Calculated properties

In6TeSe2S3 (P3m1), -1% uniaxial strain along [11-20] by rev-vdW-DF2 → volume 29.0 Å³/atom
Ti₄NbMo₃Fe₄ (P2/m) by PET-MAD-S 1.6 (machine-learned potential) → volume 14.5 Å³/atom
Ba₃Bi₄O₉ (R32) by MACE-MPA-0 (machine-learned potential) → volume 21.3 Å³/atom
Cu2FeGeSe4 (Pmn21) by PET-OMat-S (machine-learned potential) (remark: not the ground state) → volume 22.2 Å³/atom
Sn₆S₂SeTe₃ (Pmmm) by PBEsol → volume 28.1 Å³/atom
GaIn₄As₂Sb₃ (I-4m2), +3% uniaxial strain along [100] by PBEsol → volume 31.1 Å³/atom
MgAg₂GeSe₄ (C2) by PBEsol → volume 25.2 Å³/atom
Zr₄Ni₄Si₃Ge (Pm) by PET-OMat-S (machine-learned potential) → volume 15.2 Å³/atom
Hf₃TaN (Pm-3m) by PBEsol → volume 17.0 Å³/atom
P₈Se₁₁S (P1) by MACE-MPA-0+D3(BJ) (machine-learned potential) → volume 24.9 Å³/atom
Cd6S2SeTe3 (P3m1) by PBEsol → volume 29.6 Å³/atom
Zr2MnCu (Immm) by r²SCAN → volume 16.6 Å³/atom
Ga₅H₉ (I4mm), at 2 GPa by PET-MAD-S 1.6+D3(BJ) (machine-learned potential) → volume 14.4 Å³/atom
Y₃Zn₂Ga (P-3m1), +0.8% biaxial strain in the (0001) plane by r²SCAN → volume 23.0 Å³/atom
CaPd₄O₈ (R-3m), +1.5% biaxial strain in the (0001) plane by r²SCAN → volume 14.3 Å³/atom
Ta2Co2GeSi (Pmc21) by r²SCAN → volume 13.4 Å³/atom
Zr₃O (P6₃22), at 5 GPa by PET-MAD-S 1.6 (machine-learned potential) → volume 17.3 Å³/atom; vs measured: Zr3O (R-3c) at ambient pressure: volume 17.83 Å³/atom (diffraction)
Y₂AsSb (P3m1), at 6 GPa by r²SCAN → volume 25.7 Å³/atom
hexagonal dichromium nitride, -2.4% uniaxial strain along [0001] by r²SCAN → volume 9.5 Å³/atom; vs measured: unstrained Cr2N (P-31m): volume 9.97 Å³/atom (diffraction)
KYSe₂ (R-3m) by PBEsol → volume 28.1 Å³/atom
LuAlH4F2 (I4/mmm) by HSE06 → volume 14.0 Å³/atom
Ba₂RuFeSe₆ (Fm-3m) by r²SCAN (remark: doubtful) → volume 25.4 Å³/atom
AgHgInTe₃ (P1), Cm order with 71% unlike pairs by r²SCAN → volume 34.6 Å³/atom
Ti₂Pd₂Co₂ZnAl (P-4m2) by r2SCAN+rVV10 → volume 13.3 Å³/atom
sodium gallate (NaGaO₂) (P6₃/mmc) by MACE-MPA-0 (machine-learned potential) → volume 12.7 Å³/atom; vs measured: NaGaO2 (Pna21): volume 13.12 Å³/atom (diffraction)
PdAgCuO₄ (Imma), -0.5% biaxial strain in the (001) plane by PBEsol → volume 11.6 Å³/atom
KInCl₃ (R3) by WC → volume 31.1 Å³/atom
PbBeZn₂Se₄ (P3m1) by HSE06 → volume 24.6 Å³/atom
Pb₅CdSe₃Te₃ (P3m1) by MACE-MPA-0 (machine-learned potential) → volume 31.6 Å³/atom
HfCuIn (P-62m) by PBEsol → volume 17.7 Å³/atom
Sn3CuAg2 (R-3c) by WC → volume 21.4 Å³/atom
Mg₃WPd₁₂ (P4/mmm), at 3 GPa by PBEsol → volume 14.6 Å³/atom